{"formula": "orthorhombic Y₂AlTe", "sg": "Cmcm, #63", "xc": "r²SCAN", "shear modulus [GPa]": 40, "Young's modulus [GPa]": 99}
{"formula": "CuAlGeSe4", "sg": "I-4", "xc": "HSE", "energy of formation [eV per atom]": -0.60}
{"formula": "hexagonal V₄GaC₃", "sg": "P6₃/mmc, #194", "case": "nickel interstitial defect", "xc": "r²SCAN", "binding energy of one added Ni atom [eV]": -1.42, "volume that one added Ni atom takes up [Å³]": 9.3, "change of the cell's net moment with one Ni atom added [μB]": 0.00}
{"formula": "TiNi6Zn5", "sg": "Cmmm", "case": "(601) surface, no spin", "xc": "r²SCAN", "surface energy [J/m²]": 1.66}
{"formula": "orthorhombic Ca₂InN", "sg": "Cmcm, #63", "xc": "LDA", "density [g/cm³]": 4.25, "energy above competing phases [meV/atom]": -18, "states at Fermi level [per eV per atom]": 0.31, "experiment": "Ca2InN (orthorhombic): density 3.915 g/cm³ (single crystal, 160 K, X-ray density from lattice parameters)"}
{"formula": "orthorhombic CrRh₅", "sg": "Cmmm, #65", "xc": "OFR2", "density [g/cm³]": 11.87, "states at Fermi level [per eV per atom]": 1.01}
{"formula": "cubic CaAu₂In", "sg": "Fm3̄m, #225", "case": "(110) surface", "xc": "r²SCAN+rVV10", "surface energy [J/m²]": 0.89}
{"formula": "cubic LiIr₄Al₃", "sg": "Im3̄m, #229", "case": "elements: metals", "xc": "r²SCAN", "energy of the cheapest swap of two unlike atoms [eV]": -0.07}
{"formula": "cubic perovskite SrSiO₃", "case": "silicon-site boron", "xc": "derived from HSE06, and from the study of a defect (r²SCAN, against HSE06's band edges, with one trapped carrier's self-interaction removed)", "distance of the dopant's acceptor level from the nearer band edge [eV]": 1.12}
{"formula": "tetragonal Pt₄Si", "sg": "P4/nmm, #129", "xc": "r²SCAN", "energy of formation [eV per atom]": -0.48}
{"formula": "cubic BaTaO₃", "sg": "Pm3̄m, #221", "xc": "r²SCAN", "shear modulus [GPa]": 100, "Young's modulus [GPa]": 257}
{"formula": "NaAsS2", "sg": "P21/c", "xc": "r²SCANh", "calculated band gap [eV]": 2.05, "experiment": "band gap 2.23 eV"}
{"formula": "monoclinic InTe₂", "sg": "C2/m, #12", "xc": "r²SCAN+rVV10", "density [g/cm³]": 6.29, "energy above competing phases [meV/atom]": 81, "cohesive energy [eV/atom]": 2.83}
{"formula": "tetragonal AgAl₃As₂Se₂", "sg": "P4̄m2, #115", "xc": "HSE06+D3", "energy of formation [eV per atom]": -0.61}
{"formula": "orthorhombic Sr₃PdSb₂", "sg": "Pnma, #62", "case": "carriers: electrons", "xc": "HSE06 with spin-orbit coupling where it matters, at 300 K", "density-of-states mass of the electrons in HSE06 [mₑ]": 1.09}
{"formula": "L12 NbZn3", "sg": "Pm-3m", "case": "(221) surface", "xc": "r²SCAN+rVV10", "work function [eV]": 4.12}